First-principles data

compound; space group; functional; remark; volume per atom [Å3/atom]; expt.
laurite (RuS2); -; DFT-r2SCAN; -; 14.9; volume = 14.72 Å³/atom (diffraction)
B2 RhY; Pm-3m, #221; DFT-r2SCAN; -; 20.0; volume = 19.77 Å³/atom (diffraction)
TiRh3; Pm-3m; PBE0; -; 13.8; volume = 13.96 Å³/atom (diffraction)
Ba3Cs2O14P4; P212121, #19; HSEsol; -; 17.3; volume = 17.60 Å³/atom (296 K, diffraction)
orthorhombic CaCl2; Pnnm, #58; r2SCAN0; -; 28.1; volume = 28.09 Å³/atom (diffraction)
ZnCr2Se4; Fd-3m; PBE0; -; 20.9; -
Ge; -; BEEF-vdW; -; 24.4; volume = 22.63 Å³/atom (298 K, diffraction)
Cr2K3P3S12; P21/c, #14; optB88-vdW; it relaxed far from the starting structure; 25.7; volume = 25.68 Å³/atom (diffraction)